Formula	Symmetry	System	Method	Remark	Result	measured
FeSbTe	P2₁/c	+0.75% uniaxial strain parallel to [100]	DFT (PBEsol)	-	V/N 20 Å³/atom	-
C6Br6	P21/c	-	r2SCAN+D3(BJ)	-	average first-shell bond length around the Br site 1.880 Å	-
SrCu₃InO₄	Ama2	-	DFT (r2SCAN)	-	V/N 14 Å³/atom	-
Cs₂LiYI₆	Fm-3m	-	DFT (PBEsol)	-	enthalpy of formation -1.6 eV per atom	-
Rh₃GaC	Pm-3m	-	DFT (PBEsol)	-	polycrystalline longitudinal sound velocity 5.967 km/s; speed of sound (shear waves, polycrystal) 2.902 km/s; Debye temperature from elastic constants 415.7 K	-
silica (SiO₂)	P6₃22	-1% uniaxial strain parallel to [1-100]	MACE-MPA-0 (machine-learned potential)	-	V/N 16 Å³/atom	unstrained SiO2 (P3121): volume = 12.58 Å³/atom (diffraction)
KHgBr3	Pm-3m	-	DFT (PBEsol)	-	V/N 33 Å³/atom	-
C₂N₂Se₃	Pnma	at the lattice parameters of C₂N₂S₃	PBE0	-	theoretical Eg 3.5 eV	-
YbRuSe₃	Pnma	-	SevenNet-0 (machine-learned potential)	doubtful: it relaxed to a cell whose proportions differ from the given one's by over 8%	bulk modulus 80 GPa	-
CaCoNiSi₂	P4₂/mmc	-	vdW-DF-C09	-	theoretical Eg 0.0 eV	-
K₂ScRuO₆	Fm-3m	-	DFT (r2SCAN)	-	enthalpy of formation -2.0 eV per atom	-
magnesium hexafluorostannate (MgSnF₆)	P4/mmm	ordered P4/mmm structure with 67% unlike-atom pairs	PBEsol+D3	-	theoretical Eg 3.1 eV	-
Sr₂CoAuIn₄	Amm2	-	vdW-DF-cx	-	DOS within ~0.2 eV of EF 0.628 states/eV per atom	-
Ga3AlPSb3	R3m	+1% biaxial strain in the (0001) plane, other dimensions held	DFT (r2SCAN)	-	mean nearest-neighbour distance 2.561 Å; shortest Al–X distance (X in the first shell) 2.370 Å; maximum first-shell Al–neighbour separation r_max 2.646 Å	-
Sn₂Ge₅Se₃Te₄	Cm	under biaxial strain of +3% in the (100) plane	SevenNet-l3i5 (machine-learned potential)	-	E_strained − E_unstrained 6.954 meV atom⁻¹; average in-plane stress (tensile positive) 1.261 GPa	-
LaHfSbO₆	P312	-	DFT (r2SCAN)	doubtful	orientationally averaged effective hole mass (harmonic average) 3.428 m_e	-